Measurements on SiO2 (P42/mnm) find an optical gap of 8.75 eV (single crystal, 290 K, optical absorption threshold). Calculations on β-cristobalite silicon(IV) oxide [I-42d] with hybrid DFT (HSE06) yield a calculated lowest direct bandgap of 7.587 eV.
Calculations on SnSeS4 [P2/m] (under 8 GPa) with rVV10 yield a calculated lowest direct bandgap of 1.103 eV.
With PBE0@PBE, we obtain for GaBNP [P3m1] (-2.4% equibiaxial strain in (0001)) a calculated lowest direct bandgap of 2.064 eV.
With DSH, we obtain for AuBiS2 [R-3m] (+1.5% biaxial strain in the (0001) plane) a calculated lowest direct bandgap of 2.541 eV.
With DSH, we obtain for Al3PAs2 [P3m1] (uniaxial [1-100] strain of +2%, laterally clamped) a calculated lowest direct bandgap of 2.896 eV.
Calculations on SiTe2 [I-42d] with GW (G₀W₀@HSE06) yield a calculated lowest direct bandgap of 2.635 eV.
Calculations on strontium gold phosphide (Sr2AuP) [Fm-3m] with SOGGA11 yield a calculated lowest direct bandgap of 0.916 eV.
With rVV10, we obtain for NiSiS3 [C2/m] a calculated lowest direct bandgap of 0.791 eV.
With PBE0, we obtain for Mg6SSe2Te3 [Pm] (biaxially strained by +2.4% in the (100) plane, cell otherwise fixed) a calculated lowest direct bandgap of 3.400 eV.
Calculations on HfTiSi2O8 [C222] (-2.25% uniaxial strain along [010], other dimensions held) with hybrid DFT (HSE06) yield a calculated lowest direct bandgap of 4.070 eV.
Calculations on AlMg2NO2 [Cmc21] with r2SCAN+D3(BJ) yield a calculated lowest direct bandgap of 3.605 eV.
With hybrid DFT (HSE06), we obtain for SnZn2SiN4 [I-4] (+1% equibiaxial strain in (001)) a calculated lowest direct bandgap of 2.853 eV.
Calculations on Ga2SrSe2Te2 [Cccm] (same cell size and shape as BaGa2Se2Te2) with PBE0 yield a calculated lowest direct bandgap of 2.670 eV.
With HISS, we obtain for pseudobrookite-type dialuminium titanium pentaoxide (uniaxial [001] strain of +2%, laterally clamped) a calculated lowest direct bandgap of 5.803 eV.
With r2SCAN0, we obtain for In6NP4As [R3] (+2% equibiaxial strain in (0001)) (remark: doubtful) a calculated lowest direct bandgap of 1.161 eV.
Calculations on Y2ScInN4 [P4/mmm] (+1.5% biaxial strain in the (001) plane) with hybrid DFT (HSE06) yield a calculated lowest direct bandgap of 0.723 eV, an E_strained − E_unstrained of 6.493 meV/atom and a mean biaxial stress (tension positive) of 5.034 GPa.